Experimentally, NaTaO3 (perovskite, Pnma) has a band gap of 4.0 eV (powder, diffuse reflectance). With HSE06, we obtain for cubic NaTaO3 (Pm-3m) a theoretical band gap of 3.78 eV.
With r²SCAN, we obtain for orthorhombic NiMgGe (Pnma, no. 62) an enthalpy of formation of -0.36 eV atom⁻¹.
With r²SCAN, we obtain for Ni3Si (Pm-3m) a total magnetic moment per atom of 0.00 Bohr magnetons per atom.
With r2SCAN+rVV10, averaged at 300 K, we obtain for tetragonal CrPb2S2Br2 (I4/mmm, no. 139) a mean hole effective mass m_h* of 1.84 m_0.
With rev-vdW-DF2, we obtain for orthorhombic BeLiN (Pbcm, no. 57) a theoretical band gap of 3.86 eV.
Calculations on trigonal Cu2CeP2 (P-3m1, no. 164) (temperature: 600, doping: 21) with r²SCAN yield a two-signed thermoelectric power at T = 600 K of -258 uV/K.
With GGA-PBE, we obtain for CaSn3 (Pm-3m) a total magnetic moment per atom of 0.00 Bohr magnetons per atom.
With HSE06 with spin-orbit coupling, we obtain for rhombohedral thallium bismuth ditelluride (TlBiTe2) (R-3m, no. 166) a SOC-included electronic gap at the HSE06 level of 0.06 eV, a signed inversion gap at the HSE06 level (positive if normal, negative if inverted) of -0.29 eV and a topological energy gap from the HSE06 hybrid functional of 0.06 eV.